First-principles data

Compound  Symmetry  System  lab value  Theory  Remark  Result
Ni<sub>3</sub>RhSe<sub>8</sub>  P-3m1  -  -  DFT-PBEsol  doubtful: it includes the strain energy of another functional's geometry  formation energy from the elements -0.31 eV atom⁻¹
Hg<sub>2</sub>MgSeTe<sub>2</sub>(010) slab  Cm  slab thickness = 9.0 Å  -  MS0  -  ionization potential 5.49 eV
fluorite-type In<sub>2</sub>Pt(311) slab  -  slab thickness = 3.8 Å  -  DFT-r2SCAN  -  electronic density of states near the Fermi level (within about 0.2 eV) 0.706 states/eV per atom
Cs<sub>3</sub>GeF<sub>7</sub>  P4/mbm  -  a = 8.402, c = 6.253 Å (diffraction)  DFT-r2SCAN  -  lattice parameter a 8.351 Å; c lattice constant 6.257 Å
Zn<sub>2</sub>NbHf  P4/mmm  Ta dopant on a Hf site, substitution level 1/8  -  MS-PBEl  doubtful: it includes the strain energy of another functional's geometry  substitution energy E<sub>sub</sub> 0.41 eV
ordered AlAs<sub>0.75</sub>Sb<sub>0.25</sub>  I2<sub>1</sub>2<sub>1</sub>2<sub>1</sub>  neutral interstitial H atom, 32-atom host supercell  -  DFT-r2SCAN  -  greatest distance moved by any host atom 0.153 Å
AuPtTi(110) slab  I4mm  slab thickness = 11.8 Å  -  TASK  -  work function 4.33 eV
NbOCl<sub>2</sub>Br  C2  neutral O vacancy, 30-atom host supercell  -  rVV10  -  total spin magnetic moment of the cell 2 μB; maximum site-projected spin moment 0.432 μB
Ba2ThCu2Se5(010) surface  C2/m, No. 12  8.4 Å thick layer  -  DFT-r2SCAN  -  E<sub>surf</sub> 0.66 J/m²
IrCr<sub>3</sub>Hf<sub>2</sub>  P6<sub>3</sub>/mmc  neutral Ir vacancy, 36 atoms per supercell, pure elements as reference  -  DFT-r2SCAN  -  energy of formation 5.30 eV
GaIn<sub>4</sub>P<sub>2</sub>As<sub>3</sub>  C2  -  -  PET-MAD-S 1.6 (machine-learned potential)  -  formation energy from the elements -0.39 eV atom⁻¹
Nb<sub>2</sub>CN(11-20) slab  P3m1  slab thickness = 4.6 Å  -  DFT-HSE06  doubtful: it includes the strain energy of another functional's geometry  E<sub>surf</sub> 2.83 J/m²
Zn<sub>2</sub>Cd<sub>3</sub>Se<sub>2</sub>Te<sub>3</sub>(100) slab  Imm2  slab thickness = 6.5 Å  -  DFT-PBEsol  -  calculated band gap E<sub>g</sub> 1.27 eV
Al<sub>5</sub>InP<sub>3</sub>Sb<sub>3</sub>  P3m1  Cd dopant on an In site, substitution level 1/4  -  DFT-PBEsol  -  substitution energy E<sub>sub</sub> -0.07 eV
cubic InSc<sub>3</sub>  -  -  -  rev-vdW-DF2  -  electronic density of states near the Fermi level (within about 0.4 eV) 1.420 states/eV per atom
YLa<sub>4</sub>Mg<sub>5</sub>  P4/mmm  -  -  vdW-DF2  doubtful: it includes the strain energy of another functional's geometry  formation energy from the elements -0.12 eV atom⁻¹
AlGaCaS<sub>4</sub>  C2/c  Co dopant on a Ga site, substitution level 1/6  -  DFT (LDA)  doubtful: it includes the strain energy of another functional's geometry  substitution energy E<sub>sub</sub> 2.18 eV
hexagonal FeBaO<sub>3</sub>  -  Eu dopant on a Ba site (site 2 of 2), substitution level 1/6  -  DFT-r2SCAN  doubtful: the run may have ended in a false, metastable or unconverged electronic or spin state  electronic density of states near the Fermi level (within about 0.4 eV) 0.428 states/eV per atom; spin polarization near E<sub>F</sub> -9.92 %; total spin magnetic moment of the cell 26.21 μB; maximum site-projected spin moment 6.544 μB
PtZr<sub>2</sub>Mg  P4mm  -  -  DFT-PBEsol  -  frequency of the lowest Γ-point optical mode (negative values denote imaginary frequencies) 112.3 1/cm
NiVNb<sub>2</sub>  Ama2  -  -  DFT-HSE06  -  calculated band gap E<sub>g</sub> 0.00 eV
Co<sub>2</sub>Ti<sub>3</sub>Si<sub>3</sub>  Cmcm  -  -  BEEF-vdW  -  electronic density of states near the Fermi level (within about 0.4 eV) 0.805 states/eV per atom
monoclinic V<sub>6</sub>C<sub>5</sub>  C2/m  neutral C vacancy (site 3 of 3), in the carbon-rich limit, using a cell of 33 atoms  -  TM  doubtful: it includes the strain energy of another functional's geometry  energy of formation 1.43 eV
GaAl<sub>3</sub>Cu<sub>8</sub>Y<sub>2</sub>  P-4m2  -  -  DFT-PBEsol  -  volume 14.5 Å³ per atom
InAuHf(11-20) slab  P-6m2  slab thickness = 11.7 Å  -  DFT-PBEsol  -  E<sub>surf</sub> 1.39 J/m²
Li<sub>2</sub>TeI<sub>6</sub>  -  neutral Li on the Te site in a sheet, 63-atom host supercell  -  DFT-PBEsol  -  thickness between the outermost atoms 3.639 Å; avg. 1NN radial relaxation around the defect (+ outward, − inward) -0.065 Å; greatest distance moved by any host atom 0.261 Å
Zr4CN  I41md  -  -  DFT-HSE06  doubtful: it includes the strain energy of another functional's geometry  formation energy from the elements -1.04 eV atom⁻¹
Al<sub>6</sub>Au<sub>2</sub>Pd(100) slab  Immm  slab thickness = 4.2 Å  -  SG4  doubtful: it includes the strain energy of another functional's geometry  E<sub>surf</sub> 1.38 J/m²
lanthanum fluorosulfide  Pnma  Cl dopant on a F site, substitution level 1/8  -  DFT-r2SCAN  -  lattice parameter a 6.970 Å; b 4.269 Å; c lattice constant 9.231 Å; mean dopant-site bond length (CN = 3) 2.912 Å; volume change per atom 1.029 %
AlMo<sub>6</sub>Ti  C2/m  neutral Mo vacancy (next to 1 Al, 10 Mo and 3 Ti), 24-atom host supercell  -  DFT-PBEsol  -  electronic density of states near the Fermi level (within about 0.4 eV) 0.848 states/eV per atom
ZnSi<sub>3</sub>O<sub>7</sub>  Cc  neutral Zn vacancy, 44-atom host supercell  -  DFT-HSE06  doubtful: the moment doesn't fit the electron count, so bands are partly filled on this k-mesh  calculated width of the largest electronic gap close to E<sub>F</sub> 3.684 eV; calculated energy gap between occupied and unoccupied states 0.000 eV; total spin magnetic moment of the cell 0.989 μB; maximum site-projected spin moment 0.715 μB
NbHf<sub>2</sub>Sc<sub>3</sub>N<sub>6</sub>(010) slab  C2/m  slab thickness = 9.4 Å  -  DFT-r2SCAN  -  calculated band gap E<sub>g</sub> 0.00 eV
HfTi3C2  P63/mmc  neutral N interstitial, 48-atom cell  -  DFT-r2SCAN  -  electronic density of states near the Fermi level (within about 0.4 eV) 0.533 states/eV per atom